DFT results

| crystal | space group | case | functional | remark | result | lab value |
|---|---|---|---|---|---|---|
| cubic perovskite strontium cobaltite | - | - | RPBE | - | net magnetic moment μ 0.48 μ_B/atom | saturation moment per atom 0.5 μB (cubic perovskite) |
| InCu3S3 | R-3 | - | DFT (PBEsol) | - | formation energy from the elements -0.29 eV per atom | - |
| spinel silicon nitride | - | - | vdW-DF-cx | - | formation energy from the elements -1.30 eV per atom | formation enthalpy -776 kJ/mol (powder, oxide melt drop solution calorimetry) |
| germanium carbide (GeC) | P3m1 | -3% isotropic strain within the (0001) plane | PBEsol0 | - | theoretical Eg (direct) 5.187 eV | - |
| FePtNi | P3m1 | +2% biaxial strain in the (0001) plane | EAM (force field) | - | energy relative to the unstrained structure 9.179 meV atom⁻¹; average in-plane stress (tensile positive) 5.844 GPa | - |
| Rb2TaNbO6 | P4/mmm | - | GW (G0W0@PBE) | - | theoretical Eg (direct) 2.906 eV | - |
| HgZnOSe | P3m1 | - | MACE-MPA-0 (machine-learned potential) | - | mean atomic volume 19.2 Å3/atom | - |
| Ag4VFe3O8 | P1 | - | PBE+U | - | mean atomic volume 12.9 Å3/atom | - |
| In2SeS | - | sheet | r2SCAN+D3(BJ) | - | formation energy from the elements -0.66 eV per atom | - |
| Sn2Sb2Te5 | P1 | - | MS2 | - | theoretical bandgap energy 0.00 eV | - |
| Nb4S3Se5 | P3m1 | (0001) in-plane biaxial strain of +3%, no out-of-plane cell relaxation | GFN1-xTB (tight binding) | doubtful: the average over energy may be far from the value at the Fermi level itself, and can even change the other way | density of states within about 0.4 eV of the Fermi energy 1.065 states/eV per atom | - |
| bismuth selenide (Bi2Se3) | - | nanosheet, isotropic in-plane strain of +1% | HSE06 hybrid DFT | - | electron affinity 5.14 eV | - |